Task: estimate the PBE+D3(BJ) result for Sb2Se3 (No. 62) (-1.5% [001] uniaxial strain).
Answer: hole eff. mass (directional harmonic avg.) 0.383 m₀, strain energy 0.928 meV/atom and stress along the uniaxial loading direction (positive for tension) -0.730 GPa

Q: What does HSE06 hybrid DFT give for Al2InSb3 (No. 119)?
A: The computed direct band gap is 1.490 eV.

Task: estimate the MS2 result for wurtzite BAs (No. 186).
Answer: isotropic shear modulus μ (Hill approximation) 138.4 GPa, polycrystalline Young's modulus (Hill) 316.6 GPa, c11 350.2 GPa, c12 60.45 GPa and c13 29.50 GPa
When BAs (cubic, F-43m) is measured, the Young's modulus is 388 GPa (single crystal). When BAs (zinc blende, F-43m) is measured, the shear modulus is 128 GPa (single crystal, from measured elastic constants).

Q: What does r2SCAN meta-GGA give for Fe2Li4OF8 (No. 9)?
A: The net magnetization is 0.00 μB/atom.

Task: estimate the DFT-LDA result for Ga3InSe3S (No. 156) (uniaxial [0001] strain of +1.5%, laterally clamped).
Answer: hole eff. mass (directional harmonic avg.) 0.238 m₀, strain energy 0.392 meV/atom and stress along the uniaxial loading direction (positive for tension) 0.476 GPa

Task: estimate the GGA-PBE result for NiPdPt2Co2 (No. 12) (at 6 GPa).
Answer: electronic DOS in a window of about ±0.2 eV centered on the Fermi energy 1.057 states/eV per atom, near-EF spin polarization -57.80 % and maximum atom-resolved spin moment 1.900 μ_B

Q: What does GGA-PBE give for Al5Cu3Pt2 (No. 123) (biaxial ε∥ = +0.75%, (001) plane)?
A: The cell volume per atom is 14.1 A^3/atom.

Q: What does MACE-MPA-0 (machine-learned potential) give for RuHfPb2O6 (No. 87)?
A: The formation energy per atom is -1.92 eV/atom.